Experiment gives CrO2 (P42/mnm) a volume of 9.50 Å³/atom (diffraction).
Q: What does DFT (PBEsol) give for CrO2 (chromium dioxide) (space group No. 62) (spins ferromagnetic)?
A: The volume is 10.2 Å³/atom.

In the lab, BaPbO3 (Imma) shows a volume of 15.44 Å³/atom (diffraction).
Task: estimate the DFT (PBEsol) result for BaPbO3 (barium plumbate) (space group No. 74) (started as Imma).
Answer: volume 15.6 Å³/atom

Task: estimate the SevenNet-0 (machine-learned potential) result for CoNiSi4 (space group R-3m) (+0.5% uniaxial strain along [1-100]).
Answer: volume 13.1 Å³/atom

Task: estimate the DFT (LDA) result for Zr4HfCN4 (space group No. 166) (+3% biaxial strain in the (11-20) plane).
Answer: volume 12.2 Å³/atom

Q: What does PET-OMat-S (machine-learned potential) give for GeSiN2O (space group No. 9)?
A: The volume is 13.2 Å³/atom.

Q: What does DFT (PBEsol) give for Ge2Sn2S3Se (space group No. 6)?
A: The volume is 22.0 Å³/atom.

Task: estimate the GFN1-xTB (tight binding) result for VMoW2S8 (space group No. 25).
Answer: volume 16.7 Å³/atom

Q: What does DFT (PBE) give for bazirite (barium zirconium silicate) (-1.5% biaxial strain in the (0001) plane)?
A: The volume is 14.4 Å³/atom.

Task: estimate the DFT (PBE) result for LiMg2Ge (space group Fm-3m).
Answer: volume 19.1 Å³/atom

Q: What does DFT (PBE) give for ZnCdSSe (space group No. 156) (-1% biaxial strain in the (0001) plane)?
A: The volume is 24.5 Å³/atom.

Task: estimate the DFT (PBE) result for Sn4Pb2S3Se3 (space group No. 10) (+1.6% biaxial strain in the (001) plane).
Answer: volume 28.0 Å³/atom

Q: What does DFT (PBEsol) give for VHfO4 (space group No. 4) (spins alternating (010) planes)?
A: The volume is 10.1 Å³/atom.